First-principles data

At the SevenNet-l3i5 (machine-learned potential) level, Cs1 I5 In4 in I4/m, no. 87 shows a volume per atom of 46 Å³ per atom.
According to OFR2, Al1 La1 Ni3 Zn1 in P2/m, no. 10 has a volume per atom of 15 Å³ per atom.
According to optPBE-vdW, SrO3 in Aea2 has a volume per atom of 15 Å³ per atom.
At the rSCAN level, Ga2S2Se in Cc shows a volume per atom of 23 Å³ per atom.
At the MACE-MPA-0 (machine-learned potential) level, Li2 P2 Rb1 Sc1 in P-3m1, no. 164 shows a volume per atom of 21 Å³ per atom.
According to LDA, NaSr2NSe in P4/mmm has a volume per atom of 23 Å³ per atom.
At the SevenNet-0 (machine-learned potential) level, Cu1 Ga2 Pd1 in Fm-3m, no. 225 shows a volume per atom of 15 Å³ per atom.
According to r²SCAN+D3(BJ), Au1 S3 Sb1 in Cmc21, no. 36 has a volume per atom of 24 Å³ per atom.
At the PET-OMAD-S (machine-learned potential) level, double perovskite Sr2AlTaO6 (at 5 GPa) shows a volume per atom of 11 Å³ per atom.
According to GGA-PBEsol, cubic Na2S has a volume per atom of 23 Å³ per atom. In experiments on it, the volume is 23.39 Å³/atom (diffraction).
At the r²SCAN-L level, In1 Pt5 in P-62m, no. 189 shows a volume per atom of 16 Å³ per atom.
At the GGA-PBEsol level, Li1 N1 Sr1 in P42/mmc, no. 131 shows a volume per atom of 18 Å³ per atom.
At the GGA-PBEsol level, Ga5Al2SbAs6 in R3m shows a volume per atom of 24 Å³ per atom.
According to GGA-PBEsol, half-Heusler CuMgSb in F-43m, no. 216 has a volume per atom of 19 Å³ per atom. Experiment gives it a volume of 19.55 Å³/atom (diffraction).
According to HISS, Na1 O2 Tb1 in I41/amd, no. 141 (+1% biaxial strain in the (001) plane) has a volume per atom of 14 Å³ per atom.
According to PET-OMat-S (machine-learned potential), chalcopyrite ZnSiAs2 in I-42d has a volume per atom of 22 Å³ per atom.
At the r²SCAN level, Ge1 Si4 Sn3 in Pmm2, no. 25 (at 1 GPa) shows a volume per atom of 25 Å³ per atom.
According to GGA-PBEsol, GeSiC2 in R3m (-1% uniaxial strain along [0001]) has a volume per atom of 11 Å³ per atom.
At the LDA+U level, Be2 Cd2 S1 Te3 in P3m1, no. 156 shows a volume per atom of 25 Å³ per atom.
At the MACE-MPA-0 (machine-learned potential) level, Cu1 Pt2 Si1 in C2/m, no. 12 (remark: doubtful: it relaxed to a cell whose proportions differ from the given one's by over 8%) shows a volume per atom of 14 Å³ per atom.
At the HSE level, Ag1 Co2 Ni3 in P4/mmm, no. 123 (+0.75% biaxial strain in the (001) plane) shows a volume per atom of 13 Å³ per atom.
According to r²SCAN, Al2 Ba1 Ca1 In2 Te8 in P422, no. 89 has a volume per atom of 36 Å³ per atom.
According to r²SCAN, Be3 Hg2 S1 Se4 in R3m, no. 160 has a volume per atom of 21 Å³ per atom.
According to HSE, BaRaPdO3 in C2/c has a volume per atom of 18 Å³ per atom.
According to PET-OMAD-S+D3(BJ) (machine-learned potential), I2Br in P1 has a volume per atom of 36 Å³ per atom.
According to GGA-PBEsol, Ga1 Mg2 in P-62m, no. 189 has a volume per atom of 20 Å³ per atom. When Ga1 Mg2 (P-62c) is measured, the volume is 20.15 Å³/atom (diffraction).
At the r²SCAN level, Ir1 Zr5 in Cmmm, no. 65 shows a volume per atom of 21 Å³ per atom.
According to LDA, S2 Zr1 in P63mc, no. 186 (+3% uniaxial strain along [11-20]) has a volume per atom of 22 Å³ per atom.
At the optB88-vdW level, As2 O3 in Fdd2, no. 43 shows a volume per atom of 17 Å³ per atom. Measurements on As2 O3 (P21/c) find a volume of 16.25 Å³/atom (100 K, diffraction).
According to CHGNet 0.3.0 (machine-learned potential), Ag1 Br4 Co1 Cu1 in I-4, no. 82 has a volume per atom of 29 Å³ per atom.
According to r²SCAN, MgScCuZn in F-43m has a volume per atom of 17 Å³ per atom.
At the HSE level, trigonal BaSi2 in P-3m1, no. 164 shows a volume per atom of 25 Å³ per atom. Experimentally, it has a volume of 25.20 Å³/atom (diffraction).